Simulation summary

Task: estimate the DFT (LDA) result for the (100) facet of D022 VAl3 (I4/mmm) (thickness t = 3.7 Å).
Answer: workfunction 4.22 eV

Task: estimate the r2SCAN+D3(BJ)-ATM result for substitutional aluminum on the zinc site (Al_Zn) in Rb2ZnAsH (P21/m) (substitution level 1/6).
Answer: theoretical maximum bandgap in the neighbourhood of the Fermi energy 0.887 eV and theoretical energy separation between the highest filled and lowest empty states 0.887 eV

Task: estimate the HSE12 result for BaMnCO3F2 (P63/m).
Answer: theoretical maximum bandgap in the neighbourhood of the Fermi energy 6.221 eV, theoretical energy separation between the highest filled and lowest empty states 6.221 eV and largest local magnetic moment (spin contribution) 4.373 μ_B

Task: estimate the hybrid DFT (HSE06) result for the (110) surface of Ag2HgGeS2Te2 (Fmm2) (6.0 Å film) (remark: doubtful: it includes the strain energy of another functional's geometry).
Answer: surface formation energy 0.17 J/m²

Q: What does hybrid DFT (HSE06) give for substitutional tin on the germanium site (Sn_Ge) in NaGeSbO5 (C2/c) (substitution level 1/6)?
A: The theoretical maximum bandgap in the neighbourhood of the Fermi energy is 3.939 eV and the theoretical energy separation between the highest filled and lowest empty states is 3.939 eV.

Q: What does HISS give for the (010) facet of K2AuCoO4 (Amm2) (thickness t = 6.6 Å)?
A: The net spin moment is 0.25 μB/atom.

Task: estimate the hybrid DFT (HSE06) result for the (100) facet of V2AuS4 (Imm2) (thickness t = 4.7 Å) (remark: doubtful: it includes the strain energy of another functional's geometry).
Answer: surface formation energy 0.90 J/m²

Task: estimate the hybrid DFT (HSE06) result for substitutional titanium on the yttrium site (Ti_Y) in YNiIn (P31m) (substitution level 1/9).
Answer: near-Fermi-level density of states (DOS, window half-width ≈ 0.4 eV) 0.508 states/eV per atom

Task: estimate the rev-vdW-DF2 result for a neutral Zn vacancy (site 2 of 2) in CdHgZn2Se4 (Pm) (32-atom cell).
Answer: theoretical maximum bandgap in the neighbourhood of the Fermi energy 0.450 eV and theoretical energy separation between the highest filled and lowest empty states 0.000 eV

Task: estimate the DFT-PBEsol result for substitutional rubidium on the cesium site (Rb_Cs) in CsCaAt3 (P63/mmc) (substitution level 1/6) (remark: doubtful: a reported test of magnetic order or of stability may not show what is said of it).
Answer: substitution energy E_sub 0.32 eV

Task: estimate the r2SCAN+D3(BJ)-ATM result for a neutral Si vacancy (site 1 of 4) in H-type La2Si2O7 (P-1) (44-atom cell).
Answer: cell spin magnetic moment 2 μ_B and largest local magnetic moment (spin contribution) 0.667 μ_B

As measured, KAsF6 (R-3m) has a volume of 14.11 Å³/atom (diffraction).
Q: What does WC give for KAsF6 (R-3m)?
A: The atomic volume is 15.1 Å3/atom.